Simulation summary

Fe4GeO8 in P63mc by r2SCAN meta-GGA -> bulk elastic modulus 161 GPa
zeta-V₂O₅(2 0 1) surface by r2SCAN meta-GGA -> surface energy γ 0.17 J/m^2
Nb2Fe in Cmcm, double counting: fixed, bands: pbesol, kelvin: 600 by PBEsol+DMFT at 600 K with a fixed double counting -> magnetic-ion contribution to the states at the poorer edge of the DMFT gap (0 if there is no gap or a wide band sets it) 0.00 %
TiW₂Ni in Pmmm by r2SCAN meta-GGA -> crystallographic density Dx 13.42 g/cm^3, energy relative to competing phases 222 meV atom⁻¹, atomisation energy per atom 6.32 eV atom⁻¹, electronic density of states at the Fermi level N(EF) 0.64 per eV per atom
CoZn2In in Pmmn by r2SCAN+rVV10 -> magnetic moment per atom 0.00 μB per atom
Zn3In2O4 in P-3m1 by r2SCAN meta-GGA -> atomic volume 14.3 Å3/atom
Sr₃WCr₂MnCu₂ in P3̄m1 by r2SCAN meta-GGA -> magnetic moment per atom 0.00 μB per atom
ZnGeSiO₅ in P1 by r2SCAN meta-GGA -> heat of formation -2.20 eV atom⁻¹
o'-P₂O₅ by r2SCAN+rVV10 -> elastic shear modulus 44 GPa, elastic modulus (E) 101 GPa; vs experiment: P2O5 (amorphous): shear modulus 12.1 GPa, Young's modulus 31.1 GPa
La₃MoO₆ in P1̄ by r2SCAN meta-GGA -> magnetic moment per atom 0.30 μB per atom
Zn₂SiO₄ in I4̄2d by r2SCAN meta-GGA -> atomic volume 11.3 Å3/atom; vs experiment: Zn2SiO4 (R-3): volume 12.42 Å³/atom (diffraction)
NiGe₃ in P2₁ by r2SCAN meta-GGA -> heat of formation -0.07 eV atom⁻¹
MgZr₂SnO₆ in Ibca by r2SCAN+rVV10 -> atomic volume 13.5 Å3/atom
Nb2VO7 in Pnna by r2SCAN+U+rVV10 (remark: the magnetic order is undecided) -> largest atom-resolved magnetic moment 0.79 μB, magnetic polarization J 0.10 T, energetic preference for ferromagnetism over the lowest-lying alternative ordering 0.0 meV per magnetic atom
FeCoGe2 in P-3m1 by r2SCAN meta-GGA -> spin-spiral energy gain over the lowest collinear state 0.0 meV per magnetic atom, spin-spiral rotation angle per unit length 0 ° per nm, angular deviation δθ from collinearity for the nearest twisted spin pair in the magnetic spiral 0.00 °, share of the cost of twisting the spins removed by exchange frustration 40 %
ReCN in P-6m2 by r2SCAN meta-GGA -> atomic volume 9.4 Å3/atom